Computed values

Compound; Space group; Case; Theory; Calculated bandgap energy [eV]; measured
monoclinic GaAlO3; Cm; -; DFT (PBEsol); 3.0; GaAlO3 (alloy, R-3c): band gap = 6.45 eV (film, XPS energy-loss onset)
rhombohedral Sc3AlN4 (11-20); R-3m; 7.8 Å film; r2SCAN meta-GGA; 0.6; -
L12 PdAu3; -; -; r2SCAN meta-GGA; 0.0; -
SnGeSb2; I-42d; (110) surface, 8.6 Å film; DFT-LDA; 0.0; -
rock salt lithium chloride; Fm-3m; -; HSE06@PBE; 7.8; band gap = 9.4 eV (rock salt, mostly low-temperature values)
monoclinic Sc3In2N5; C2/m; -; DFT (PBEsol); 1.5; -
cubic palladium (111); Fm-3m; 15.7 Å film; DFT (PBEsol); 0.0; bulk Pd (Fm-3m): band gap = 0 eV (a metal, no gap)
monoclinic HfSeS; Cm; sheet, 2 layers; HSE06@PBE; 1.7; -